First-principles data

With DFT (LDA), we obtain for substitutional magnesium on the calcium site (Mg_Ca) in CaZn intermetallic [P63/mmc] (with 25% magnesium) an electronic DOS in a window of about ±0.4 eV centered on the Fermi energy of 0.632 states/eV per atom.

Calculations on a (010) slab of SnZnO2 (tin zinc oxide) [Pm] (5.1 Å thick film) with DFT (r2SCAN) yield a mean nearest-neighbor separation of 1.962 angstrom, a z_max − z_min of the slab's atomic positions of 3.535 angstrom and a closest atom–atom distance of 1.856 angstrom.

Calculations on a (10-11) slab of HfCu2 intermetallic [P6/mmm] (11.2 Å thick film) with r2SCAN+SOC yield an electronic DOS in a window of about ±0.2 eV centered on the Fermi energy of 0.639 states/eV per atom.

With HLE17, we obtain for substitutional tin on the silicon site (Sn_Si) in SiC2N4 [Pn-3m] (with 12.5% tin) a calculated largest eigenvalue gap in the neighborhood of the Fermi level of 3.373 eV and a calculated energy gap between occupied and unoccupied states of 3.373 eV.

Calculations on TiSnTe4 (titanium tin telluride) [Cmc21] with rev-vdW-DF2 yield an electronic DOS in a window of about ±0.4 eV centered on the Fermi energy of 0.315 states/eV per atom.

With DFT (r2SCAN), we obtain for the (10-10) surface of Eu [P63/mmc] (9.9 Å film) (remark: doubtful: it includes the strain energy of another functional's geometry) a surface energy of 0.55 J/m^2.

With PBEsol+D3, we obtain for a 2D form of CaPS3 an E_vac − E_CBM of 4.12 eV.

With HISS, we obtain for the (100) surface of Cs3AuGe4 [Pmmn] (7.1 Å film) a calculated bandgap of 1.21 eV.

Calculations on substitutional phosphorus on the sulfur site (P_S) (site 3 of 4) in Ti2Sn2S5Se3 [Cm] (sublattice concentration 1/10) with DFT (PBEsol) yield an electronic DOS in a window of about ±0.4 eV centered on the Fermi energy of 0.339 states/eV per atom.

With DD-PBE0, we obtain for a neutral vacant hydrogen site (Va_H) (site 2 of 2) in Cs2PdH4 (cesium palladium hydride) [P42/mnm] (28 atoms/cell) (remark: doubtful) a calculated largest eigenvalue gap in the neighborhood of the Fermi level of 2.799 eV.

With DFT (r2SCAN), we obtain for a (101) film of FeAu4 (about 8 Å thick ({551} on the underlying cubic axes), with Ag for the outermost Au) an E_vac − EF of 4.60 eV.

Calculations on ZrTiO4 [P2/c] with PBEsol+U yield a calculated smallest direct gap of 3.594 eV. Experimentally, ZrTiO4 (alloy, Pbcn) has a band gap of 3.65 eV (diffuse reflectance at room temperature).

Calculations on Cs2K4IBr5 [Cmmm] with r2SCAN+D4 yield an atomic volume of 42.7 Å^3/atom.

Calculations on a (100) slab of Fr4RbBr5 (francium rubidium bromide) [Immm] (10.2 Å thick film) with hybrid DFT (HSE06) yield a surface energy of 0.16 J/m^2.

Calculations on a (10-10) slab of Ca2RhAl3 intermetallic [P63/mmc] (4.8 Å thick film) with DFT (r2SCAN) yield a surface energy of 0.97 J/m^2.

With r2SCAN+D3(BJ)-ATM, we obtain for substitutional indium on the mercury site (In_Hg) in CsLiHgSe2 (cesium lithium mercury selenide) [Cmme] (sublattice concentration 1/6) a substitution energy E_sub of 0.91 eV.

Calculations on Mn2Co3NiAu2N [Fmm2] with SevenNet-l3i5 (machine-learned potential) yield an atomic volume of 12.5 Å^3/atom.

Calculations on the (100) surface of CaTaNO2 [I4/mcm] (10.9 Å film) with HSEsol yield a calculated bandgap of 2.78 eV. Experiment gives bulk CaTaNO2 (alloy, Pnma) a band gap of 2.48 eV (diffuse reflectance).

With WC, we obtain for a (100) slab of KTlSe2 (potassium thallium selenide) [I4/mcm] (12.0 Å thick film) (remark: doubtful: it includes the strain energy of another functional's geometry) a surface energy of 0.22 J/m^2.

With hybrid DFT (HSE06), we obtain for a (010) slab of Pb2Cd2SnSe5 (lead cadmium tin selenide) [R-3m] (8.4 Å thick film) an E_vac − E_CBM of 3.47 eV.

With hybrid DFT (HSE06), we obtain for Co2Pt intermetallic [C2/m] an electronic DOS in a window of about ±0.2 eV centered on the Fermi energy of 0.341 states/eV per atom, a spin polarization near EF of -46.96 % and a max. atomic spin moment ms of 2.381 μB.

With rVV10, we obtain for a 2D form of BiTe2 (bismuth telluride) [C2/m] (2L) (remark: doubtful) a reciprocal of the direction-averaged inverse hole effective mass of 0.182 m₀.

With DFT (PBEsol), we obtain for Ta2Ru [Fmmm] a G_VRH of 74.42 GPa, an aggregate Young's modulus Y (VRH) of 203.4 GPa, a Poisson's ratio (Hill) of 0.367, a longitudinal sound velocity vl (polycrystalline) of 4.730 km s⁻¹, a polycrystalline shear wave velocity of 2.169 km s⁻¹ and a θD from the mean sound velocity of 287.6 K.

With PBEsol+D3(BJ), we obtain for the neutral hydrogen interstitial (H_i) in Ga5AlSb6 (gallium aluminum antimonide) [Pmm2] (24-atom cell, chemical potentials of the pure elements) (remark: doubtful: it includes the strain energy of another functional's geometry) an E_f of 1.16 eV.